Task: estimate the r²SCAN result for monoclinic ordered Sc0.25Al0.75N [No. 8].
Answer: lattice thermal conductivity along the most conductive direction at 300 K (BTE, r2SCAN) 107.60 W/m·K

Task: estimate the r2SCAN+U result for monoclinic KVO2(SO4) [No. 14].
Answer: modulus of rigidity (G) 10 GPa and tensile modulus 22 GPa

Q: What does r²SCAN give for tetragonal Ag2MgGeS4(211) [No. 82]?
A: The surface energy γ is 0.50 J m⁻².

Experimentally, TaSi2 (P6222) has a density of 9.1 g/cm³ (ceramic, 298 K).
Task: estimate the r²SCAN result for hexagonal tantalum disilicide.
Answer: theoretical density 9.12 g/cc, signed distance to the hull of all other phases (positive above) -97 meV atom⁻¹, crystal binding energy relative to isolated atoms 6.20 eV/atom and DOS at EF 0.32 per eV per atom

Q: What does HSE06 give for orthorhombic Ra5Ga6O14 [No. 36]?
A: The calculated VBM–CBM gap is 4.02 eV.

Q: What does Boltzmann equation in the hybrid HSE06 give for O'3-sodium nickel dioxide [No. 12]?
A: The off-diagonal fraction κOD/κL at 300 K from phonon Boltzmann transport at the HSE06 level is 1.20 % and the phonon ⟨Γ/ω⟩ at 300 K (HSE06, BTE) is 1.72 %.

Q: What does LDA give for UNi4Al [F-43m]?
A: The volume per atom is 12.7 Å³ per atom.

Task: estimate the r²SCAN result for Co9Ge4B2 [I-42m].
Answer: theoretical density 8.73 g/cc, signed distance to the hull of all other phases (positive above) 25 meV atom⁻¹, crystal binding energy relative to isolated atoms 4.80 eV/atom and DOS at EF 0.40 per eV per atom

Measurements on GaSb (F-43m) find an electron mass of 0.039 m_e.
Task: estimate the r²SCAN result for gallium(III) antimonide.
Answer: CBM effective mass 0.03 m0

Task: estimate the r2SCAN, from the optical spectrum result for tetragonal TiCuGeAs [No. 129].
Answer: intraband plasma energy ħω_p 2.85 eV

Q: What does r2SCAN+rVV10 give for tetragonal ordered Cd0.2Zn0.8Se [No. 119]?
A: The volume per atom is 23.5 Å³ per atom.

Q: What does MPB, on r2SCAN with the gap of HSE06 give for rhombohedral La3YO6 [No. 148]?
A: The lower wavelength bound of a waveguide's anomalous-dispersion regime is 601 nm.

Q: What does r2SCAN, intrinsic part, bands filled at 300 K give for trigonal YAl2Ge2 [No. 164]?
A: The collinear spin Hall conductivity from r2SCAN with spins parallel to the spin current is 7 ħ/e S/cm and the r2SCAN SHC is -6 ħ/e S/cm.

Q: What does r2SCAN+rVV10 give for Zn4BeS5 [I-4m2]?
A: The enthalpy of formation is -1.00 eV/atom.

Task: estimate the HSE06 result for trigonal RbTl3(TeO3)2 [No. 150].
Answer: calculated Eg^dir 3.81 eV, calculated SOC-corrected band gap 3.31 eV, theoretical density 6.34 g/cc and signed distance to the hull of all other phases (positive above) 50 meV atom⁻¹

Q: What does r2SCAN+rVV10 give for the (01-12) surface of SrZr(BO3)2 [R-3]?
A: The surface energy γ is 0.87 J m⁻².

Q: What does r²SCAN give for Zn4OSe3 [P-43m] (temperature: 300, carriers: holes, doping: 19)?
A: The polar phonon effective energy ħω_eff is 38 meV and the longitudinal elastic stiffness given to AMSET is 120 GPa.

Q: What does r2SCAN+rVV10 give for Cu2CdSnSe2S2 [C2]?
A: The enthalpy of formation is -0.48 eV/atom.

Task: estimate the Boltzmann equation in r2SCAN+U result for monoclinic Ni5O6 [No. 12] (remark: without scattering by spins).
Answer: ratio of κph along the most conductive direction to that along the least conductive (300 K, Boltzmann equation, r²SCAN+U) 1.02, minimum over directions of the lattice thermal conductivity κl at 300 K from Boltzmann transport using r2SCAN with a Hubbard U correction 11.83 W/m·K and average lattice thermal conductivity at 300 K (r2SCAN+U) 11.98 W/m·K

Q: What does r²SCAN give for orthorhombic Cu4Au3Al [No. 71]?
A: The enthalpy of formation is -0.14 eV/atom.

Task: estimate the r2SCAN+rVV10 result for Mg2ZnSeS2 [Cmc21].
Answer: net magnetization 0.00 μB/atom

Task: estimate the PET-OMAD, anharmonic (SCPH), on a structure that the potential relaxed and DFT didn't result for chalcopyrite silver aluminium diselenide (temperature: 300).
Answer: MLIP-based SCPH lowest static phonon frequency of the superlattice at 300 K 22 cm^-1, lowest cell-doubling ω_static (SCPH, 300 K, MLIP) 27 cm^-1, lowest static optical phonon frequency at Γ, if that mode is polar (SCPH, ML potential, 300 K) 24 cm^-1, SCPH anharmonicity parameter σ at T = 300 K with quantum nuclear motion, using a machine-learning interatomic potential 0.29, F_vib(300 K, SCPH, MLIP) -34.9 meV atom⁻¹ and lowest temperature of dynamical stability from SCPH with an MLIP 0.0 K

Task: estimate the r²SCAN result for rhombohedral Ag6In(41-50) [No. 148].
Answer: surface energy γ 0.86 J m⁻²

Task: estimate the Meep, on r2SCAN with the gap of HSE06 result for orthorhombic sodium metagermanate [No. 36].
Answer: wire-grid polarizer extinction ratio at 193 nm 5.8 dB and transmittance of the wire-grid polariser at a wavelength of 193 nm 66 %

Q: What does the bands' velocities (r2SCAN, with PBEsol's spin-orbit correction) give for tetragonal SrMgZnSn2 [No. 129]?
A: The plasma frequency (r2SCAN, with any SOC correction) is 4.23 eV.

Task: estimate the an optimally tuned hybrid (PBE-based, with a spin-orbit correction) result for tetragonal YIn(PO4)2 [No. 119].
Answer: calculated Eg,dir − Eg,fund (OT hybrid functional) 0.00 eV

Q: What does r²SCAN give for ZnAl2GeN4 [Pmn21]?
A: The enthalpy of formation is -0.96 eV/atom.

Q: What does r²SCAN give for SrIrO4 [C2/c]?
A: The volume per atom is 15.1 Å³ per atom.

Task: estimate the r²SCAN result for orthorhombic Sc2ZnN [No. 63].
Answer: red-green coordinate a* minus yellow-blue coordinate b* 1.4

Q: What does r²SCAN give for Ho2Mg3Ni2 [Cmmm]?
A: The theoretical density is 5.86 g/cc, the signed distance to the hull of all other phases (positive above) is -4 meV atom⁻¹ and the DOS at EF is 0.58 per eV per atom.

Q: What does r²SCAN give for hexagonal Zr6CuPb2 [No. 189]?
A: The bulk modulus K is 109 GPa.

Q: What does r²SCAN give for the (010) surface of Ca2BiScO6 [P21/c]?
A: The surface energy γ is 1.34 J m⁻².